According to LAK, CaZrMoO6 (space group P312, #149) has a conduction-band effective mass of 2.16 m0.
According to HSE06@PBE, Si2CO6 (space group C222, #21) (at 7.5 GPa) has a computed band gap Eg of 8.02 eV.
According to PBE, AuGaSe2 (space group P3m1) (at 3 GPa) has an atomic volume of 25.2 Å^3/atom.
At the r2SCAN level, HfGe4SiN8 (space group R3m) (-0.8% biaxial strain in the (10-10) plane) shows an atomic volume of 10.2 Å^3/atom.
According to HSE06, a 2D sheet of ordered InTe0.5Se0.5 has a computed band gap Eg of 1.93 eV.
According to PBE, CaLaAlO4 (space group I4mm) (+1% biaxial strain in the (110) plane) has a computed band gap Eg of 3.00 eV.
According to PBE, NiAgPt2 (space group P4/mmm) has a mass density of 15.41 g/cm³, an average distance from each atom to its closest neighbor of 2.758 angstrom, a unit cell dimension a of 3.900 angstrom, a unit-cell edge length c of 3.944 angstrom and an average of the 12 shortest interatomic distances from the Pt site of 2.768 angstrom.
According to PBE, Sc2GeTiO7 (space group Cm, #8) has a lowest zone-centre optic mode frequency (negative when imaginary) of 121.2 cm^-1.
According to r2SCAN+rVV10, SnWO5 (space group I4mm) (remark: doubtful) has an orientationally averaged effective hole mass (harmonic average) of 1.493 m0.
At the revPBE level, Zr2TiN3 (space group P-3m1, #164) shows an electronic DOS in a window of about ±0.2 eV centered on the Fermi energy of 0.342 states/eV per atom.
According to PBE+D3(BJ), ZnGaAlO4 (space group Imma, #74) (+2.4% biaxial strain in the (001) plane) has a computed band gap Eg of 3.08 eV.
According to WC, Ge3SSe2 (space group P-3m1, #164) (remark: doubtful: it includes the strain energy of another functional's geometry) has an enthalpy of formation of -0.27 eV/atom.
At the PET-OMAD-S (machine-learned potential) level, AuCu3-type YTl3 (space group Pm-3m) shows an atomic volume of 25.5 Å^3/atom. Measurements on it find a volume of 25.63 Å³/atom (diffraction).
At the HSE06@PBE level, AlB3N3P (space group Imm2, #44) shows a computed smallest direct gap of 3.056 eV.
At the LAK level, ordered Ti0.5Zr0.5O2 (space group R-3m, #166) (at 20 GPa) shows an orientationally averaged effective hole mass (harmonic average) of 0.741 m0.
At the PBEsol level, CuPt-type In0.5Ga0.5P (-1.5% biaxial strain in the (0001) plane) shows a strain perpendicular to the (0001) plane of 0.800 %.
At the PBE level, Y2HgZrO6 (space group P21/c, #14) shows an orientationally averaged effective hole mass (harmonic average) of 1.582 m0.
According to HSE06@PBE, rutile tin dioxide (space group P42/mnm, #136) has a computed smallest direct gap of 2.790 eV. Measurements on it find a band gap of 3.6 eV (300 K, optical).
At the PBEsol level, cubic strontium chloride shows an enthalpy of formation of -2.55 eV/atom. Measurements on it find a formation enthalpy of -828 kJ/mol (standard enthalpy, from Born-Haber cycle data).
According to WC, a sheet of W2Se3Te has a conduction-band effective mass of 0.42 m0.
At the r2SCAN level, a 2D sheet of aluminum chloride (AlCl3) shows an ionization energy of 8.31 eV.
According to GFN1-xTB (tight binding), zinc-blende indium phosphide (+2% biaxial strain in the (001) plane, other dimensions held) (remark: without LO-TO splitting) has a highest optical phonon frequency at Γ of 311 cm^-1. In experiments on unstrained InP (zinc blende, F-43m), the highest zone-centre phonon is 305 cm⁻¹ (single crystal, 300 K, Raman scattering).
At the PBE level, ordered In0.5Al0.5N (space group R3m, #160) (-0.8% uniaxial strain along [0001]) shows an orientationally averaged effective hole mass (harmonic average) of 0.317 m0, a ΔE vs. the undeformed cell of 0.815 meV/atom and a σ (uniaxial, tension positive) of -2.347 GPa.
At the revPBE+D3 level, cuprite cuprous oxide (-1.2% biaxial strain in the (111) plane) shows a ΔE vs. the undeformed cell of -0.657 meV/atom and a mean biaxial stress (tension positive) of 0.450 GPa.
According to PET-OMat-S (machine-learned potential), Hf6ZrC4N3 (space group R3m, #160) has an enthalpy of formation of -1.38 eV/atom.
According to SevenNet-l3i5+D3(BJ) (machine-learned potential), Ti2PtNiGe2 (space group P-4m2, #115) has an enthalpy of formation of -0.81 eV/atom.
According to MACE-MPA-0 (machine-learned potential), ZrTiCrN3 (space group P3m1, #156) (remark: not the ground state) has an atomic volume of 10.0 Å^3/atom.
According to CHGNet 0.3.0 (machine-learned potential), cubic Laves phase YRh2 (-1.5% biaxial strain in the (001) plane) has an atomic volume of 17.9 Å^3/atom. As measured, unstrained YRh2 (Fd-3m) has a volume of 17.29 Å³/atom (diffraction).
At the PET-OMat-S (machine-learned potential) level, ZrTiCu2 (space group Pmma) (remark: without LO-TO splitting) shows a highest optical phonon frequency at Γ of 239 cm^-1.
According to r2SCAN, CaZrSi2 (space group Amm2, #38) has a total DOS at the Fermi energy of 0.432 states/eV per atom and a Fermi velocity averaged over the Fermi surface of 4.463 10⁵ m/s.
According to GFN1-xTB (tight binding), Ga2InN3 (space group R3, #146) (-0.8% uniaxial strain along [0001]) has a ΔE vs. the undeformed cell of 0.416 meV/atom and a σ (uniaxial, tension positive) of -1.175 GPa.
According to PBEsol, Hf2Mo2CN3 (space group R-3m, #166) has an electronic DOS in a window of about ±0.2 eV centered on the Fermi energy of 0.469 states/eV per atom.